Within LDA, monoclinic CuInI4 in P2/m (at 1.5 GPa) is found to have a mean atomic volume of 28.8 Å3/atom.
brownmillerite Sr2In2O5 (-3% uniaxial strain along [001]) was studied in PBE, where its mean atomic volume equals 15.9 Å3/atom. As measured, unstrained Sr2In2O5 (Ima2) has a volume of 15.46 Å³/atom (diffraction).
Within PBEsol, orthorhombic InCuO in Cmme (at 1.5 GPa) is found to have an a-axis length of 5.955 angstrom, an average distance from each atom to its closest neighbor of 1.994 angstrom, a d_min(In–first shell) of 2.304 angstrom and a longest In–neighbour distance in the first coordination sphere of 2.304 angstrom.
Within SevenNet-0 (machine-learned potential), NaZnF3 in Cmcm (at 16 GPa) is found to have a mean atomic volume of 10.2 Å3/atom. Measurements on NaZnF3 (Pnma) at ambient pressure find a volume of 11.72 Å³/atom (293 K, diffraction).
ScGe2SbS5 in P3m1 was studied in r2SCAN+rVV10, where its ΔH_f equals -0.80 eV per atom.
tetragonal Sr2TiNbO6 in P4/mmm (+1.5% biaxial strain in the (001) plane) was studied in PBE, where its a-axis length equals 4.067 angstrom, its cell length c equals 7.943 angstrom, its ρ_calc equals 5.207 g cm⁻³, its average distance from each atom to its closest neighbor equals 2.158 angstrom, its d_min(Ti–first shell) equals 1.977 angstrom and its longest Ti–neighbour distance in the first coordination sphere equals 2.034 angstrom.
trigonal InAlN2 in P3m1 (at 6 GPa) was studied in PBE, where its a-axis length equals 3.292 angstrom, its cell length c equals 5.445 angstrom, its ρ_calc equals 5.518 g cm⁻³ and its average distance from each atom to its closest neighbor equals 1.945 angstrom.
hexagonal Yb (ytterbium) in P63/mmc was studied in LDA (remark: doubtful), where its density of states within about 0.2 eV of the Fermi energy equals 0.819 states/eV per atom.
Within PBE, hexagonal Ti2CO in P-6m2 is found to have a ΔH_f of -1.50 eV per atom.
Within rev-vdW-DF2, ScGe2SbTe5 in P3m1 is found to have a mean atomic volume of 29.1 Å3/atom.
Within HSE06, hexagonal SiSn in P63mc is found to have a computed smallest valence-to-conduction band gap at the same k-point of 0.754 eV.
hexagonal LiAgB2 in P-6m2 (at 6 GPa) was studied in PBE+D3(BJ), where its density of states within about 0.2 eV of the Fermi energy equals 0.145 states/eV per atom.
Within PBEsol, tetragonal CoNiSi4 in P4/mmm (+2% biaxial strain in the (001) plane, other dimensions held) is found to have an average distance from each atom to its closest neighbor of 2.332 angstrom, a d_min(Co–first shell) of 2.328 angstrom and a longest Co–neighbour distance in the first coordination sphere of 2.328 angstrom.
hexagonal Mo3ReS8 in P-6m2 was studied in r2SCAN+D3(BJ), where its computed bandgap energy equals 0.00 eV.
monoclinic IrPdNi2Si4 in Pm was studied in BLYP, where its ΔH_f equals -0.39 eV per atom.
Within MACE-MPA-0 (machine-learned potential), hexagonal nickel sulphide (+1.2% biaxial strain in the (0001) plane) is found to have a mean atomic volume of 13.7 Å3/atom. Measurements on unstrained NiS (P63/mmc) find a volume of 13.60 Å³/atom (diffraction).
Within PET-OMAD-S+D3(BJ) (machine-learned potential), triclinic ZrPtS4 in P-1 is found to have a ΔH_f of -1.04 eV per atom.
monoclinic PtPdGe2 in P21/m (-1.5% uniaxial strain along [010]) was studied in PBEsol, where its density of states within about 0.2 eV of the Fermi energy equals 0.258 states/eV per atom, its ΔE vs. the undeformed cell equals 1.066 meV atom⁻¹ and its tension-positive uniaxial stress equals -1.378 GPa.
cubic Zr4Co4Sb3As in P-43m was studied in PBE, where its mean atomic volume equals 18.3 Å3/atom.
orthorhombic Sr2ZrTiO6 in Amm2 was studied in SevenNet-l3i5+D3(BJ) (machine-learned potential), where its mean atomic volume equals 13.5 Å3/atom.
NbAlB4 in Pmmm (+2.4% biaxial strain in the (100) plane, other dimensions held) was studied in LDA, where its density of states within about 0.2 eV of the Fermi energy equals 0.236 states/eV per atom.
rhombohedral LaNdH6 in R-3m was studied in PET-OMat-S (machine-learned potential), where its bulk modulus equals 79 GPa.
Within HSE06, InGaSeTe in Ima2 is found to have a computed smallest valence-to-conduction band gap at the same k-point of 0.930 eV.
tetragonal Ca2ZrSnO6 in I4/m was studied in SevenNet-0 (machine-learned potential), where its ΔH_f equals -2.74 eV per atom.
Within PBEsol, orthorhombic GeSi2 in Imma (at 4.5 GPa) is found to have a harmonic mean of the directional hole effective masses of 0.190 m_e.
trigonal YScAl2O6 in P-3m1 was studied in PBEsol (remark: without LO-TO splitting), where its top zone-centre optical mode equals 814 cm^-1.
Within PBEsol, tetragonal Sr2ZrHfO6 in P4mm is found to have a ΔH_f of -3.42 eV per atom.
trigonal Co5Ag2Cu in P3m1 (-0.75% biaxial strain in the (0001) plane) was studied in MACE-MPA-0 (machine-learned potential), where its mean atomic volume equals 12.9 Å3/atom.
Co2P in Fm-3m was studied in PBE, where its bulk modulus equals 224 GPa.
Zr3Ge3N8 in R3 was studied in PBE0, where its computed smallest valence-to-conduction band gap at the same k-point equals 4.304 eV.
Within PBEsol+U, cubic La2TiCoO6 in Fm-3m is found to have a magnetization M of 0.30 μB/atom.
Within PET-OMat-S (machine-learned potential), hexagonal ZrScInC in P-6m2 is found to have a mean atomic volume of 18.6 Å3/atom.